DFT results

the zincblende AlP(110) surface (5.8-Å-thick slab) was studied in GGA-PBE, where its surface energy σ equals 0.95 J/m².
Within MACE-MPA-0 (machine-learned potential), tetragonal Li$_3$Si$_2$ (P4/mbm, No. 127) is found to have a formation energy of -0.14 eV/atom.
Tantalum on the niobium site in anti-NiAs-type NbN (1/18 substitution) was studied in GGA-PBE, where its cell length a equals 2.984 Å, its lattice parameter c equals 5.566 Å, its mean dopant-site bond length (CN = 6) equals 2.200 Å and its relative change in volume per atom equals 0.007 %.
An atomically thin sheet of rhombohedral GeSe (R3m, No. 160) (2L) was studied in HSE06@PBE (remark: doubtful), where its ionization energy equals 4.79 eV. In experiments on GeSe (orthorhombic layered, Pnma), the ionisation energy is 5.48 eV (XPS).
Within GGA-PBEsol, rocksalt ZrN (remark: doubtful: it includes the strain energy of another functional's geometry) is found to have a formation energy of -1.97 eV/atom. Experiment gives it a formation enthalpy of -1.89 eV/atom (298 K).
Within PW91, the neutral selenium vacancy in rhombohedral BaPbSSe (R3m, No. 160) (28-site supercell, all Δμ = 0 relative to the elemental phases) (remark: doubtful: it includes the strain energy of another functional's geometry) is found to have a formation energy of 2.98 eV.
Mo substituting for Hf (next to 3 C and 3 N) in Hf2ZrCN2 (P3m1) (1 in 8) was studied in GGA-PBE, where its substitution energy equals 2.46 eV.
monoclinic HfSn$_2$S$_5$Se (Cm, No. 8) was studied in r2SCAN+D3(BJ), where its formation energy equals -0.94 eV/atom.
A (110) thin film of InAs (thickness of about 9 Å, with substitution of the outermost As by P) was studied in HSE06@PBE, where its calculated smallest valence-to-conduction band gap at the same k-point equals 1.425 eV.
alpha-Si$_3$N$_4$ was studied in DFT-LDA (remark: doubtful: it includes the strain energy of another functional's geometry), where its formation energy equals -1.48 eV/atom. Experiment gives Si3N4 (P31c) a formation enthalpy of -828.7 kJ/mol (powder, 298.15 K, fluorine combustion calorimetry).
Within r²SCAN, a neutral Ni-on-Si antisite (site 2 of 2) in NiSi3P4 (I-42m) (32-atom cell) (remark: doubtful: the moment doesn't fit the electron count, so bands are partly filled on this k-mesh) is found to have a total spin magnetic moment of the cell of 0.595 μB and a maximum local spin moment of 0.156 μB.
the trigonal Cu$_2$Al$_3$(0001) surface (P-3m1, No. 164) (20.2-Å-thick slab) was studied in PET-OMAD-S (machine-learned potential), where its surface energy σ equals 1.18 J/m².